Simulation summary

crystal; symmetry; system; theory; remark; result; experiment
Pb2SrCaSe4; P2/m; -; GW (G0W0 from HSE06); -; calculated band gap 2.34 eV; -
CsCl-type FeRh; -; -; MACE-MPA-0 (machine-learned potential); -; formation energy -0.04 eV/atom; -
Ca₂Ta₂O₇; C2/m; -; HSE06; -; calculated band gap 6.22 eV; -
MoAu₄; C2/m; (010) biaxial strain, ε = -1%; PBEsol; -; "longest distance from Mo to its first shell of neighbours 2.872 Å; strain normal to the (010) plane 1.488 %"; -
YF₃; Pmmn; -; HSE06; -; calculated smallest direct gap 9.173 eV; -
BaPdGa₆; P4/mmm; (001) biaxial strain, ε = +1%; LDA; doubtful; density of states within about 0.2 eV of the Fermi level 0.366 states/eV per atom; -
X2-Y₂SiO₅; C2/c; -; PET-MAD-S 1.6 (machine-learned potential); -; volume 13.4 Å³/atom; volume = 13.83 Å³/atom (diffraction)
Cr3Au; Pm-3n; on the lattice of V3Au; PBEsol+SOC; -; "density of states within about 0.2 eV of the Fermi level 1.340 states/eV per atom; largest spin moment on one atom 0.001 μB"; -
BaFe2P4O14; C2/c; -; DD-r2SCANH; not the ground state; largest spin moment on one atom 4.327 μB; -
Ti₃S₄Te₂; P3̄m1; -; LDA; doubtful: it includes the strain energy of another functional's geometry; formation energy -1.36 eV/atom; -
IrPt5; C2/m; at 12 GPa; r2SCAN; -; calculated band gap 0.00 eV; -
Ta₂VFe₃; R3̄m; -; vdW-DF2; -; "density of states within about 0.2 eV of the Fermi level 1.239 states/eV per atom; spin polarisation near the Fermi level -4.86 %; largest spin moment on one atom 0.917 μB"; -
BaMgLaTaO₆; F4̄3m; -; HSE06; -; volume 13.0 Å³/atom; -
ZrIr₂Si; Cmcm; (010) biaxial strain, ε = -1.5%; vdW-DF2; -; calculated band gap 0.00 eV; -
ReB₃; R3̄m; (0001) biaxial strain, ε = +3%; PBEsol; -; volume 9.3 Å³/atom; -
MnNi₈Pt₂Pd; Amm2; -; MACE-MPA-0 (machine-learned potential); -; lowest optical phonon at the zone centre (negative if imaginary) 78.90 cm⁻¹; -